According to PET-MAD-S 1.6 (machine-learned potential), K4Cd4As2BiSb (I4mm) (remark: without LO-TO splitting) has a highest Γ-point phonon frequency of 159 1/cm.
At the r2SCAN level, CaSr₂BaTe₄ (P2/m) (remark: without LO-TO splitting) shows a highest Γ-point phonon frequency of 166 1/cm.
According to MACE-MPA-0 (machine-learned potential), MnBeSeTe (P3m1) (remark: without LO-TO splitting) has a highest Γ-point phonon frequency of 479 1/cm.
According to HSE06, Cu₂Ag (Cmcm) (remark: without LO-TO splitting) has a highest Γ-point phonon frequency of 196 1/cm.
According to PET-MAD-S 1.6 (machine-learned potential), Mg₃Zn₃Se₅Te (C2/m) (remark: without LO-TO splitting) has a highest Γ-point phonon frequency of 233 1/cm.
According to PBEsol, Zn₂CaO₃ (P3m1) (at 3 GPa) (remark: without LO-TO splitting) has a highest Γ-point phonon frequency of 601 1/cm.
At the r2SCAN+rVV10 level, carbon diselenide (P4₂/mnm) (at 3 GPa) (remark: without LO-TO splitting) shows a highest Γ-point phonon frequency of 1299 1/cm.
At the rVV10 level, tetragonal urea (CH₄N₂O) (at 2 GPa) (remark: without LO-TO splitting) shows a highest Γ-point phonon frequency of 3468 1/cm. When CH4N2O (P-421m) is measured, the highest zone-centre phonon is 3453 cm⁻¹ (film, FTIR transmission).
At the PET-OMat-S (machine-learned potential) level, Ga₂AuRh₂MnTi₂ (P-4m2) (remark: without LO-TO splitting) shows a highest Γ-point phonon frequency of 286 1/cm.
According to SevenNet-0 (machine-learned potential), La₆GePb₂ (Amm2) (remark: doubtful; without LO-TO splitting) has a highest Γ-point phonon frequency of 133 1/cm.
At the PBEsol level, Lu4FeCd3 (P4/mmm) (remark: without LO-TO splitting) shows a highest Γ-point phonon frequency of 189 1/cm.
At the PET-OMAD-S (machine-learned potential) level, Bi₄In₄KRb₃H₄ (R3m) (remark: without LO-TO splitting) shows a highest Γ-point phonon frequency of 1348 1/cm.
According to PET-MAD-S 1.6+D3(BJ) (machine-learned potential), C₁₁H₁₅CuCl₂N₂O₂ (P1) (at 2 GPa) (remark: without LO-TO splitting) has a highest Γ-point phonon frequency of 3481 1/cm.
According to MACE-MPA-0+D3(BJ) (machine-learned potential), HfBaSb₂O₈ (P-3m1) (remark: without LO-TO splitting) has a highest Γ-point phonon frequency of 900 1/cm.
According to PBEsol, Zr3Fe2Au (P4/mmm) (remark: without LO-TO splitting) has a highest Γ-point phonon frequency of 232 1/cm.
According to MACE-MPA-0 (machine-learned potential), PbGe₄Se₃Te₂ (I4mm) (remark: without LO-TO splitting) has a highest Γ-point phonon frequency of 199 1/cm.
According to PET-OMat-S (machine-learned potential), Sn₄PbTe₅ (I4/m) (remark: without LO-TO splitting) has a highest Γ-point phonon frequency of 100 1/cm.
According to EAM (force field), PdCo6 (C2/m) (remark: without LO-TO splitting) has a highest Γ-point phonon frequency of 291 1/cm.
According to SevenNet-0 (machine-learned potential), LaMg₂SbO₆ (R3) (remark: without LO-TO splitting) has a highest Γ-point phonon frequency of 642 1/cm.
At the r2SCAN level, CuFe₂Ca₂ (Immm) (remark: not the ground state; without LO-TO splitting) shows a highest Γ-point phonon frequency of 256 1/cm.
At the SevenNet-0 (machine-learned potential) level, CoAu₅ (Cmmm) (remark: without LO-TO splitting) shows a highest Γ-point phonon frequency of 131 1/cm.
According to MACE-MPA-0 (machine-learned potential), MgVIr4Ga2 (P4/mmm) (remark: without LO-TO splitting) has a highest Γ-point phonon frequency of 335 1/cm.
At the r2SCAN+D3(BJ) level, C₂H₁₂Ga₂N₂ (P2₁/c) (remark: without LO-TO splitting) shows a highest Γ-point phonon frequency of 3450 1/cm.
At the r2SCAN level, TiZnCl₆ (Fm-3m) (remark: without LO-TO splitting) shows a highest Γ-point phonon frequency of 374 1/cm.
According to PET-OMat-S (machine-learned potential), Al₅CoGd (P4/mmm) (remark: without LO-TO splitting) has a highest Γ-point phonon frequency of 375 1/cm.
At the PBEsol level, Ga₂PdMn (P4/mmm) (remark: not the ground state; without LO-TO splitting) shows a highest Γ-point phonon frequency of 245 1/cm.
At the Stillinger-Weber (force field) level, ZnCd₄SeTe₄ (I-4m2) (remark: without LO-TO splitting) shows a highest Γ-point phonon frequency of 260 1/cm.
At the GFN1-xTB (tight binding) level, In₄NPAs₂ (P-4m2) (remark: without LO-TO splitting) shows a highest Γ-point phonon frequency of 370 1/cm.
According to MACE-MPA-0 (machine-learned potential), Mn₂Ge (P-62m) (remark: doubtful: it relaxed to a cell whose proportions differ from the given one's by over 8%; without LO-TO splitting) has a highest Γ-point phonon frequency of 270 1/cm.
At the r2SCAN level, ReAg₂F₆ (P-3m1) (remark: without LO-TO splitting) shows a highest Γ-point phonon frequency of 619 1/cm.
According to PET-MAD-S 1.6 (machine-learned potential), Be₂Ge₂P₃Sb (C2) (remark: without LO-TO splitting) has a highest Γ-point phonon frequency of 577 1/cm.
At the MACE-MPA-0 (machine-learned potential) level, Al₅CuFeLa (Imm2) (remark: without LO-TO splitting) shows a highest Γ-point phonon frequency of 404 1/cm.